Computed values

SnGeSiN₄ (space group Pm, monoclinic), -1% uniaxial deformation along [100]
functional: DFT-PBEsol
E(ε) − E(0): 0.553 meV/atom
uniaxial stress (+ tensile, − compressive): -1.208 GPa

BaV₄Ag₃O₁₂ (space group Im-3, cubic)
functional: DFT (r2SCAN)
maximum local spin moment: 0.600 Bohr magnetons

ZrMoSe4, sheet, +1% uniaxial strain in its plane, at right angles to a shortest lattice vector
functional: PET-OMAD-S (machine-learned potential)
E(ε) − E(0): 0.652 meV/atom
uniaxial membrane stress (negative in compression): 0.608 N/m

ordered AlP₀.₂₅As₀.₇₅ (space group Pmm2, orthorhombic)
functional: DFT (LDA)
calculated energy gap: 1.27 eV

In₂AlP₃ (space group P3m1, trigonal)
functional: DFT-PBEsol
calculated smallest valence-to-conduction band gap at the same k-point: 1.164 eV

NaBaGaF₆ (space group P312, trigonal)
functional: PET-MAD-S 1.6 (machine-learned potential)
C44: 31.80 GPa

WPdSi (space group Cm)
functional: DFT-PBEsol
atomic volume: 14.3 Å³/atom

CaLa₃As₃S (space group P-6m2, hexagonal)
functional: MACE-MPA-0 (machine-learned potential)
lowest Γ-point phonon frequency excluding acoustic modes (imaginary reported as negative): 46.57 cm⁻¹

ZnCdSn₂O₆ (space group R3, rhombohedral)
functional: DFT-PBEsol
formation enthalpy: -1.53 eV atom⁻¹

CaZnGeSe3 (space group P-6)
functional: DFT (LDA)
calculated energy gap: 0.00 eV

Sr2HfSnO6 (space group I4/m)
functional: MACE-MPA-0+D3(BJ) (machine-learned potential)
atomic volume: 13.5 Å³/atom

Ca₂VN₃ (space group C2/c, monoclinic), biaxially strained by +2.25% in the (001) plane
functional: DFT-PBEsol
atomic volume: 14.1 Å³/atom
measured: unstrained Ca2VN3 (C2/c): volume = 14.09 Å³/atom (293 K, diffraction)

zinc-blende AlAs (space group F-43m)
functional: MACE-MPA-0 (machine-learned potential)
formation enthalpy: -0.49 eV atom⁻¹
measured: formation enthalpy = -27.8 kcal/mol, or -0.603 eV/atom (298 K)

Pb₂TiSnO₆ (space group P4/mmm, tetragonal)
functional: r²SCAN+rVV10
remark: doubtful
electron effective mass: 0.76 m_0

TaRuIrCo (space group Pmmm)
functional: RPBE
D(E) averaged from about 0.2 eV below to about 0.2 eV above E_F: 0.895 states/eV per atom
average Fermi velocity: 3.701 10⁵ m/s

KBiTe₂ (space group R-3m, rhombohedral), biaxially strained by -0.8% in the (0001) plane
functional: SevenNet-l3i5 (machine-learned potential)
E(ε) − E(0): 0.662 meV/atom
average in-plane stress (σ_xx + σ_yy)/2 (tensile > 0): -0.350 GPa

PtCo₂Si₆ (space group Immm, orthorhombic)
functional: DFT (r2SCAN)
D(E) averaged from about 0.2 eV below to about 0.2 eV above E_F: 0.294 states/eV per atom

ordered Ta₀.₅Nb₀.₅ (space group Cmmm, orthorhombic)
functional: DFT-PBEsol
atomic volume: 17.6 Å³/atom

EuPdRhGe₂ (space group P4/nmm, tetragonal)
functional: PBE+U
lattice parameter a: 4.297 Å
c-axis lattice parameter: 10.52 Å

PbCdF4 (space group P4/mmm)
functional: PET-MAD-S 1.6 (machine-learned potential)
remark: without LO-TO splitting
highest Γ-point phonon frequency: 362 cm⁻¹

Cu₂GaAlO₄ (space group P-3m1, trigonal), biaxially strained by -1% in the (0001) plane
functional: DFT-PBEsol
electron effective mass: 0.54 m_0

Nb₄C₃N (space group Pm-3m, cubic)
functional: DFT-PBE
remark: doubtful
D(E) averaged from about 0.2 eV below to about 0.2 eV above E_F: 0.368 states/eV per atom

Mn3ZnF8 (space group P-42m)
functional: DFT-PBE
total magnetic moment per atom: 0.42 μB/atom

Ba₂HgAl₂O₆ (space group R-3m, rhombohedral)
functional: SevenNet-0 (machine-learned potential)
atomic volume: 17.4 Å³/atom

RuIr₃O₈ (space group R-3, rhombohedral), biaxially strained by -2.4% in the (0001) plane
functional: SCAN
remark: doubtful
D(E) averaged from about 0.4 eV below to about 0.4 eV above E_F: 0.568 states/eV per atom

SrGa₂Al₂ (space group C2/m, monoclinic)
functional: DFT-PBEsol
D(E) averaged from about 0.2 eV below to about 0.2 eV above E_F: 0.246 states/eV per atom

HfTa3C4 (space group Pm-3m)
functional: vdW-DF-cx
lowest Γ-point phonon frequency excluding acoustic modes (imaginary reported as negative): 147.0 cm⁻¹

Zn₄ZrSb₂As₂ (space group P4/mmm, tetragonal), biaxially strained by +3% in the (001) plane
functional: DFT-PBE
remark: doubtful
E(ε) − E(0): 12.59 meV/atom

NbP (space group P-6m2), +0.5% biaxial strain in the (0001) plane
functional: DFT-PBE
calculated energy gap: 0.00 eV
measured: unstrained NbP (non-centrosymmetric tetragonal, I41md): band gap = 0 eV (metallic, no gap)

O3-NaScO₂ (space group R-3m, rhombohedral), biaxially strained by +3% in the (0001) plane
functional: DFT-PBEsol
remark: without LO-TO splitting
highest Γ-point phonon frequency: 500 cm⁻¹

zinc metasilicate (ZnSiO₃) (space group R3m, rhombohedral)
functional: SevenNet-l3i5+D3(BJ) (machine-learned potential)
Hill shear modulus: 26.10 GPa
Young's modulus (Voigt–Reuss–Hill average): 70.60 GPa
C11: 229.6 GPa
C12: 172.1 GPa
C13: 34.79 GPa
C33: 50.62 GPa

Ba₂ZrTiO₆ (space group P4mm, tetragonal), -3.6% biaxial (001) strain at constant perpendicular cell length
functional: PBEsol+U
remark: doubtful
electron effective mass: 0.71 m_0